{"compound": "MgC2", "space_group": "P42/mnm", "method": "r²SCAN", "atomic volume [Å³ per atom]": 12.7}
{"compound": "C34H30N4S2", "space_group": "P-1", "system": "pressurized to 4 GPa", "method": "PET-OMat-S+D3(BJ) (machine-learned potential)", "atomic volume [Å³ per atom]": 8.0, "measured": "C34H30N4S2 (P-1) at ambient pressure: volume = 10.35 Å³/atom (293 K, diffraction)"}